First-principles data

BaSrZr2O6 (Amm2) by HSE06@PBE => calculated bandgap energy 5.07 eV
AlTi4GeC2 (P-6m2, #187), +2.4% isotropic strain within the (0001) plane by PBE => average DOS within approximately ±0.2 eV of the Fermi level 0.391 states/eV per atom, strain-induced change in total energy 15.38 meV/atom, mean in-plane stress (negative in compression) 7.341 GPa
Sc2Ge2S5 (P-3m1, #164) by PBE+D2 => volume 20.4 Å^3/atom
yttrium aluminum nitride (YAl2N3) (P21/m, #11) by PBEsol => bulk modulus K 150 GPa
Janus SnSSe (P3m1), at 1.5 GPa by PBE+D3(BJ) => calculated bandgap energy 0.57 eV; vs lab value: SnSSe (alloy, P-3m1): band gap 1.59 eV (nanostructure, diffuse reflectance)
Mn4GaAlC4 (C2/m), on the lattice of Mn4GaAlB4 by WC => total magnetic moment per atom 0.57 μB/atom
c-BP, -1.5% isotropic strain within the (111) plane by GFN1-xTB (tight binding) => strain-induced change in total energy 7.190 meV/atom, mean in-plane stress (negative in compression) -6.614 GPa
LiSbS3 (R3c, #161) by PET-OMAD-S+D3(BJ) (machine-learned potential) (remark: without LO-TO splitting) => maximum zone-center phonon frequency (no LO-TO splitting) 376 cm⁻¹
cubic SrTiO3 (Pm-3m) by PBEsol => volume 11.8 Å^3/atom; vs lab value: volume 11.85 Å³/atom (diffraction)
zirconium vanadium ruthenium silicide (Zr2VRu3Si3) (Amm2, #38) by revTPSS => total magnetic moment per atom 0.15 μB/atom
yttrium scandium indium nitride (YSc2InN4) (Cccm, #66) by PBE (remark: doubtful: it includes the strain energy of another functional's geometry) => heat of formation -1.25 eV per atom
magnesium cadmium zinc oxide (MgCdZn2O4) (Amm2, #38) by MACE-MPA-0+D3(BJ) (machine-learned potential) => isotropic shear modulus μ (Hill approximation) 23.69 GPa, E_VRH 65.96 GPa, isotropic Poisson ratio (VRH) 0.392, aggregate compressional wave velocity VP 5.156 km s⁻¹, polycrystalline transverse sound velocity 2.173 km s⁻¹, Debye temperature from elastic constants 305.6 K